As measured, unstrained Co5Y (P6/mmm) has a volume of 13.88 Å³/atom (diffraction). Calculations on CaCu5-type Co5Y ((0001) plane strained biaxially by +0.75%) with PET-OMat-S (machine-learned potential) yield a volume per atom of 13.8 A^3/atom.
With DFT-PBE, we obtain for In8AgAu (space group C222, no. 21) a volume per atom of 25.9 A^3/atom.
Calculations on ScIn3O6 (space group R3) with SevenNet-0 (machine-learned potential) yield a volume per atom of 13.0 A^3/atom.
In experiments on unstrained In2O3 (R-3c), the volume is 12.61 Å³/atom (diffraction). Calculations on rh-In2O3 ((10-10) plane strained biaxially by +1%) with DFT-PBE yield a volume per atom of 13.4 A^3/atom.
Calculations on HgZn2STe2 (space group P3m1) with Stillinger-Weber (force field) yield a volume per atom of 26.7 A^3/atom.
When NbLiO3 (R-3c) is measured, the volume is 10.29 Å³/atom (diffraction). With r²SCAN+D3(BJ), we obtain for paraelectric NbLiO3 (space group R-3c, no. 167) a volume per atom of 10.5 A^3/atom.
With DFT-PBEsol, we obtain for Co6FeMn (space group P4/mmm, no. 123) ((110) plane strained biaxially by -0.8%) (remark: doubtful) a volume per atom of 10.3 A^3/atom.
In experiments on unstrained SiC (8-layer polytype, P63mc), the volume is 10.34 Å³/atom (diffraction). Calculations on 8H-SiC (space group P6_3mc, no. 186) ((0001) plane strained biaxially by +0.8%) with DFT-PBE yield a volume per atom of 10.7 A^3/atom.
With DFT (LDA), we obtain for TiNbC2 (space group P4/mmm) a volume per atom of 10.4 A^3/atom.
In the lab, CdS (F-43m) shows a volume of 24.81 Å³/atom (diffraction). With PET-OMat-S (machine-learned potential), we obtain for CdS (space group P6_3mc, no. 186) a volume per atom of 26.2 A^3/atom.
With PET-OMat-S (machine-learned potential), we obtain for Sn2GeSi3N8 (space group Pm, no. 6) ((010) plane strained biaxially by -1%) a volume per atom of 12.6 A^3/atom.
Calculations on Ca3CSe (space group Pm-3m, no. 221) with PBEsol+D3(BJ) yield a volume per atom of 22.3 A^3/atom.
Calculations on TiSiC2 (space group P3m1, no. 156) (at 12 GPa) with DFT-PBE yield a volume per atom of 11.1 A^3/atom.
Calculations on MnP2FeO6 (space group R3, no. 146) with DFT-PBE yield a volume per atom of 15.7 A^3/atom.
With DFT-PBE, we obtain for IrPtSi2 (space group Pmn2_1, no. 31) ((001) plane strained biaxially by +1%) a volume per atom of 15.1 A^3/atom.
With DFT-PBE, we obtain for PdCoSi4 (space group P4/mmm, no. 123) a volume per atom of 14.4 A^3/atom.